Task: estimate the PET-OMAD-S (machine-learned potential) result for In5P2As3 [Cm] (remark: without LO-TO splitting).
Answer: ω_max(Γ) 315 cm⁻¹

Q: What does GGA-PBEsol give for PdSe [P4_2/mmc]?
A: The average volume per atom is 21.4 Å³/atom.
When PdSe (P42/mbc) is measured, the volume is 19.50 Å³/atom (153 K, diffraction).

Task: estimate the MACE-MPA-0 (machine-learned potential) result for half-Heusler NbRuSb (-2.4% equibiaxial strain in (001)).
Answer: strain energy per atom 27.16 meV atom⁻¹ and mean in-plane stress (negative in compression) -9.353 GPa

Q: What does SOGGA give for Mo2Si3C5 [R3m] (+2% equibiaxial strain in (0001))?
A: The near-Fermi-level density of states (DOS, window half-width ≈ 0.2 eV) is 0.337 states/eV per atom, the strain energy per atom is 11.74 meV atom⁻¹ and the mean in-plane stress (negative in compression) is 8.267 GPa.

Task: estimate the HSE06 result for CsSbTe2 [R3m].
Answer: average volume per atom 39.4 Å³/atom

Task: estimate the SCAN+rVV10 result for PbCdSn2Sb4 [I-4].
Answer: average volume per atom 36.9 Å³/atom

Q: What does HSE06 give for Pt4NiAu [P4/mmm]?
A: The net magnetic moment μ is 0.34 Bohr magnetons per atom.

Task: estimate the LC-ωPBE result for Sc3GaN4 [C2/m].
Answer: computed energy band gap 6.50 eV

Q: What does SevenNet-l3i5 (machine-learned potential) give for PdAuMg [I4mm]?
A: The average volume per atom is 17.1 Å³/atom.

Task: estimate the GGA-PBEsol result for ZrO2 [Pca2_1] (+3.6% [001]/[010] shear strain) (remark: without LO-TO splitting).
Answer: ω_max(Γ) 712 cm⁻¹
Measurements on unstrained ZrO2 (monoclinic, P21/c) find a highest zone-centre phonon of 757 cm⁻¹ (highest Raman-active mode, Raman spectroscopy).

Task: estimate the r2SCAN+D3(BJ) result for InSb [P4/nmm].
Answer: near-Fermi-level density of states (DOS, window half-width ≈ 0.2 eV) 0.261 states/eV per atom

Q: What does HSE06 give for Li5CuO4 [C2/m] (-0.5% equibiaxial strain in (100))?
A: The maximum first-shell bond length around oxygen is 1.965 angstrom and the out-of-plane strain ε⊥ for the (100) orientation is 0.377 %.

Q: What does vdW-DF3-opt1 give for MoP4 [C2/m]?
A: The average volume per atom is 16.3 Å³/atom.

Task: estimate the PET-MAD-S 1.6 (machine-learned potential) result for sinoite (Si2N2O) (-0.8% equibiaxial strain in (100)).
Answer: average volume per atom 11.7 Å³/atom
Measurements on unstrained Si2N2O (Cmc21) find a volume of 11.82 Å³/atom (diffraction).

Task: estimate the SCAN0 result for TiAs2O6H2 [P-3] (on the lattice of TiAs2O6F2).
Answer: computed energy band gap 5.67 eV

Q: What does MACE-MPA-0 (machine-learned potential) give for Na2YBiSe4 [P2/m]?
A: The average volume per atom is 26.9 Å³/atom.